Computed values

With PET-OMat-S (machine-learned potential), we obtain for Co6PtRh (#187) a bulk elastic modulus of 114 GPa.
Calculations on CoAg3 (Pm-3m) with PBEsol yield an average volume per atom of 15.3 Å³/atom.
Calculations on NbSe6Te2W3 (#187) (-0.8% [1-100] uniaxial strain) with r2SCAN+D3(BJ) yield an average volume per atom of 21.9 Å³/atom.
With r2SCAN, we obtain for Bi5InTa3 (#191) (-3% biaxial strain parallel to (10-10)) an average volume per atom of 28.1 Å³/atom.
Calculations on Cs2F4Mn (#139) with PBEsol yield a bulk elastic modulus of 37 GPa.
With rev-vdW-DF2, we obtain for ordered GaTe0.5Se0.5 (#187) an energy relative to the ordered P63mc structure of 0.220 meV atom⁻¹.
With mBEEF, we obtain for Pd3Se7TeTi (#8) (lattice fixed to that of Pt3TiTeSe7) a D(E) averaged from about 0.4 eV below to about 0.4 eV above EF of 0.297 states/eV per atom.
Calculations on HfTa4W5 (#123) with PET-OMat-S (machine-learned potential) yield a bulk elastic modulus of 217 GPa.
With PBEsol+DMFT, we obtain for FeGaSi2 (#63) a largest long-lived d-shell local moment in the paramagnetic state of 0.091 μB, a maximum short-time (τ = 0) d-shell moment of 1.600 μB and a quasiparticle mass enhancement of 1.162.
Calculations on CuF4Pb (#12) with PBEsol+SOC yield a net magnetic moment μ of 0.17 μB per atom.
Calculations on PtSe2TaTe2 (#164) with rVV10 yield a D(E) averaged from about 0.2 eV below to about 0.2 eV above EF of 0.463 states/eV per atom, a VRH shear modulus G of 23.57 GPa, a Young's modulus E in the Hill approximation of 59.45 GPa, a c11 of 116.8 GPa, a c12 of 35.00 GPa and a c13 of 23.62 GPa.
With GW (G0W0@HSE06), we obtain for CdO7Si2Ti (#5) (lattice fixed to that of CdZrSi2O7) a computed energy band gap of 5.16 eV.
Calculations on rock-salt InN (#225) (biaxially strained by -2.4% in the (001) plane, cell otherwise fixed) with SevenNet-l3i5 (machine-learned potential) (remark: without LO-TO splitting) yield a maximum zone-center phonon frequency (no LO-TO splitting) of 348 1/cm. In the lab, InN (F-43m) shows a highest zone-centre phonon of 457 cm⁻¹ (film, Raman scattering).
Calculations on Ga2MgPt4Zr (#38) (+1% biaxial strain parallel to (001)) with r2SCAN yield a distance from Zr to its farthest first-shell neighbor of 2.958 Å and a strain along the (001) plane normal of -1.284 %.
Calculations on AlBN2 (Pmm2) with r2SCAN+rVV10 yield a direction-averaged hole mass mh (harmonic mean) of 1.653 m_0.
With PBEsol, we obtain for Al4CoIr5 (#123) (20 GPa) a (V − V0)/V0 of -6.529 %.